Simulation summary

crystal & symmetry & system & measured & theory & remark & result \\
\hline
Ti$_5$Cr & Cmmm & - & - & PET-OMat-S (machine-learned potential) & - & lowest optical phonon at the zone centre (negative if imaginary) -33.49 cm⁻¹ \\
Rb2Cd2SSe2 & C2/m & - & - & optB86b-vdW & doubtful & hole mass (harmonic mean over directions) 0.642 m_e \\
Sr$_3$InO & Pm-3m & +1% biaxial strain parallel to (001) & - & r²SCAN & - & density of states within about 0.2 eV of the Fermi level 0.826 states/eV per atom; Drude plasma energy (mean over directions) 3.072 eV; Drude plasma energy (in the basal plane) 2.991 eV; Drude plasma energy (along c) 3.227 eV; resistivity times mean free path, ρλ (mean over directions) 22.12 10⁻¹⁶ Ω m²; resistivity times mean free path, ρλ (in the basal plane) 24.30 10⁻¹⁶ Ω m² \\
scheelite-type yttrium orthovanadate & - & - & - & r2SCAN+D3(BJ) & - & highest zone-centre vibration of the computed cell 852.6 cm⁻¹ \\
VTaMg₄As₆ & Cm, monoclinic & - & - & r²SCAN & without LO-TO splitting & highest zone-center phonon frequency 353 cm-1 \\
V3Ru & Immm & - & - & r²SCAN & - & formation energy -0.34 eV/atom \\
Na2Be2SbAs & P-3m1 & 2 + 2 superlattice & - & r²SCAN & - & density 3.447 g/cm³; mean distance to the nearest neighbour 2.607 Å; lattice constant a 3.998 Å; lattice constant c 18.14 Å; mean distance from As to its 3 nearest neighbours 2.308 Å; mean distance from Sb to its 3 nearest neighbours 2.308 Å \\
BaZn$_2$Al & R-3m & - & - & LDA & - & lowest optical phonon at the zone centre (negative if imaginary) 86.39 cm⁻¹ \\
RbLiCdO$_2$ & C2/m & +3% biaxial strain parallel to (001) & - & PBEsol & without LO-TO splitting & highest zone-center phonon frequency 473 cm-1 \\
ZrAuIn & F-43m & -2.25% biaxial strain parallel to (111) & - & PET-OMat-S (machine-learned potential) & - & volume 22.3 Å³/atom \\
In4N3As & Pmm2 & - & - & PBEsol & doubtful & electron-phonon coupling constant λ 0.544; electrons' mean free path at 300 K 7.579 nm \\
LiO3 & Imm2 & - & volume 9.78 Å³/atom (diffraction) & MS0 & - & volume 9.4 Å³/atom \\